Simulation summary

r²SCAN gives Ba4H4ICl3 (P4mm) an electronic contribution to the dielectric constant from r2SCAN of 3.58.

r²SCAN predicts that F3O4PSn3 (No. 146) has an electronic contribution to the dielectric constant from r2SCAN of 3.37.

r²SCAN predicts that CaFe2O4-type O4SrY2 has an electronic contribution to the dielectric constant from r2SCAN of 3.86.

r²SCAN predicts that CuS2Sc (No. 156) has an electronic contribution to the dielectric constant from r2SCAN of 9.41.

r²SCAN predicts that LiBaInAs2 (I-4m2) has an electronic contribution to the dielectric constant from r2SCAN of 11.21.

r²SCAN gives LiCaAs (Pnma) an electronic contribution to the dielectric constant from r2SCAN of 7.88.

As measured, AlLaO3 (perovskite, R-3c) has an electronic permittivity of 4.51 (single crystal, FTIR reflectivity with factorized TO-LO fit). r²SCAN predicts that AlLaO3 (No. 74) has an electronic contribution to the dielectric constant from r2SCAN of 4.40.

r²SCAN gives LiCd2Br2Cl3 (P3m1) an electronic contribution to the dielectric constant from r2SCAN of 3.26.

In experiments on ThO2 (Fm-3m), the electronic permittivity is 4.3 (square of refractive index above lattice frequencies). r²SCAN predicts that ThO2 (Fm-3m) has an electronic contribution to the dielectric constant from r2SCAN of 4.51.

r²SCAN predicts that BNa3P2 (No. 167) has an electronic contribution to the dielectric constant from r2SCAN of 4.84.

r²SCAN predicts that Cl2CsF2K (No. 123) has an electronic contribution to the dielectric constant from r2SCAN of 2.56.

r²SCAN predicts that MgO6Sn2Zn (No. 146) has an electronic contribution to the dielectric constant from r2SCAN of 4.02.